Computed values

Task: estimate the PET-OMat-S (machine-learned potential) result for YFe4Al8 (space group I4/mmm) (+0.8% biaxial strain in the (001) plane).
Answer: ΔE vs. the undeformed cell 1.767 meV/atom and average in-plane normal stress (+ tensile, − compressive) 2.389 GPa

Task: estimate the PET-OMAD-S (machine-learned potential) result for TiNbRu2 (space group Pmma) (-2% biaxial strain in the (001) plane).
Answer: average volume per atom 14.6 Å³ per atom

Task: estimate the HSE03 result for TiCO$_4$ (space group P6$_3$mc).
Answer: calculated E$_g$ 4.91 eV

Q: What does PBE give for Zr$_2$TiSiO$_8$ (space group Cmm2)?
A: The calculated E$_g$ is 2.15 eV.

Q: What does PBE+D3(BJ) give for TaWSe2Te2 (space group P3m1)?
A: The average volume per atom is 22.6 Å³ per atom.

Q: What does MACE-MPA-0 (machine-learned potential) give for CrRuAs$_2$ (space group Pmc2$_1$)?
A: The polycrystalline shear modulus in the Voigt-Reuss-Hill approximation is 56.75 GPa, the Young's modulus (Voigt–Reuss–Hill average) is 145.2 GPa, the Voigt-Reuss-Hill Poisson ratio ν$_{VRH}$ is 0.279, the longitudinal wave velocity of the polycrystalline aggregate is 4.731 km s⁻¹, the aggregate shear-wave velocity V$_S$ is 2.620 km s⁻¹ and the elastic-constant Debye temperature T$_D$ is 350.7 K.

Q: What does PBEsol give for ilmenite NaBiO3 (space group R-3)?
A: The average volume per atom is 14.5 Å³ per atom.
Measurements on NaBiO3 (R-3) find a volume of 14.30 Å³/atom (diffraction).

Q: What does CHGNet 0.3.0+D3(BJ) (machine-learned potential) give for Hf$_3$ZrS$_8$ (space group C2/m) (+1% uniaxial strain parallel to [001])?
A: The average volume per atom is 22.2 Å³ per atom.

Task: estimate the PBE+D3(BJ) result for GaB3N2P2 (space group Pmm2).
Answer: calculated E$_g$ 0.54 eV

Q: What does PET-OMat-S (machine-learned potential) give for C40 VSi$_2$ (space group P6$_4$22) (-1.5% uniaxial strain parallel to [11$\bar{2}$0])?
A: The ΔE vs. the undeformed cell is 2.882 meV/atom and the tension-positive uniaxial stress is -4.996 GPa.

Q: What does LDA give for L12 Ni3Ge (space group Pm-3m) (on the lattice of Ni3Mn)?
A: The magnetization M is 0.00 Bohr magnetons per atom.

Q: What does r²SCAN give for In$_3$GaSb$_2$As$_2$ (space group P$\bar{4}$m2) (remark: doubtful)?
A: The C$_{44}$ is 33.04 GPa, the Voigt-Reuss-Hill Poisson ratio ν$_{VRH}$ is 0.307, the hardness (Vickers, empirical estimate) is 3.459 GPa, the longitudinal wave velocity of the polycrystalline aggregate is 3.854 km s⁻¹, the aggregate shear-wave velocity V$_S$ is 2.033 km s⁻¹ and the elastic-constant Debye temperature T$_D$ is 217.2 K.

Task: estimate the rev-vdW-DF2 result for GaBPSb (space group R3m).
Answer: lattice constant a 3.186 angstrom, c-axis length 25.51 angstrom, density ρ 5.182 g/cm^3 and average distance from each atom to its closest neighbor 2.195 angstrom

Q: What does PBE+D3(BJ) give for Ga$_2$AsBi (space group P$\bar{4}$m2) ((110) biaxial strain, ε = -2.25%)?
A: The calculated E$_g$ is 0.00 eV.

Q: What does r²SCAN give for K$_2$TeBrF$_6$ (space group Fm$\bar{3}$m)?
A: The density ρ is 2.812 g/cm^3, the average distance from each atom to its closest neighbor is 2.392 angstrom, the lattice constant a is 9.811 angstrom and the average distance from the K site to its 12 nearest neighbors is 3.498 angstrom.

Task: estimate the PBE result for bcc W.
Answer: bulk elastic modulus 307 GPa
In experiments on it, the bulk modulus is 308 GPa (bcc, earlier compression experiment).